Compound; Symmetry; Case; experiment; Theory; Remark; Result
half-Heusler lithium zinc nitride; -; -; volume = 9.67 Å³/atom (diffraction); revPBE; -; average volume per atom 10.2 Å³/atom
face-centered tetragonal indium; -; -; bulk modulus = 39.6 GPa (isothermal); MS2; -; K_0 46 GPa
cubic intermetallic ThRh3; Pm-3m, cubic; -; -; MS2; -; magnetization M 0.00 μB per atom
trigonal iron(II) iodide; P-3m1, trigonal; -; a = 4.04, c = 6.74 Å (CdI2 type); r²SCAN+D4; -; "unit-cell edge length a 4.039 Å; c-axis lattice parameter 6.803 Å"
orthorhombic NaO6ScSe2; Pnma, orthorhombic; -; volume = 14.24 Å³/atom (298 K, diffraction); revTPSS; -; average volume per atom 14.6 Å³/atom
A15 AlMo3; -; -; -; revPBE; -; average volume per atom 15.5 Å³/atom
NaCl-type strontium sulfide; -; cell and ions relaxed in r2SCAN+rVV10; smallest direct gap = 4.83 eV (NaCl structure, 2 K, at X); PBE0; -; calculated minimum direct energy gap 4.67 eV
tetragonal Cs5P5Se12; P-4, tetragonal; -; optical gap = 2.17 eV (approximate, absorption edge); MS2; -; calculated minimum direct energy gap 2.10 eV
orthoferrite SmFeO3; -; r2SCAN+U relaxed structure; ordered moment = 3.692 μB (single crystal, for Fe, single-crystal neutron diffraction at 300 K); PBEsol with its own U and V; 4f moments left out; spin magnetic moment μ_S on the iron atom 3.89 μ_B
Na2MnGe2Se6; I4/mcm; -; -; BEEF-vdW; -; spin magnetic moment μ_S on the manganese atom 4.24 μ_B
orthorhombic BiClO2Pb; Cmcm, orthorhombic; -; volume = 19.49 Å³/atom (diffraction); r2SCAN; -; average volume per atom 19.8 Å³/atom
chalcopyrite AgFeSe2; I-42d, tetragonal; using the r²SCAN-relaxed structure; band gap = 0.23 eV (chalcopyrite); G₀W₀@HSE06; -; calculated energy band gap 1.80 eV
monoclinic gallium telluride; -; cell and ions relaxed in r2SCAN+rVV10; band gap = 1.8 eV (layered, 0 K); DD-RSH-CAM with spin-orbit coupling; -; calculated minimum direct energy gap 1.85 eV
Li2PbGeS4; I-42m; -; a = 6.522, c = 7.76 Å; vdW-DF-cx; -; "unit-cell edge length a 6.533 Å; c-axis lattice parameter 7.687 Å"
orthorhombic SiSe2; Ibam; -; volume = 28.25 Å³/atom (diffraction); HSE06+D3; -; average volume per atom 26.3 Å³/atom
hexagonal chromium gallium carbide; P6_3/mmc, hexagonal; -; bulk modulus = 188 GPa (MAX phase); vdW-DF2; -; K_0 127 GPa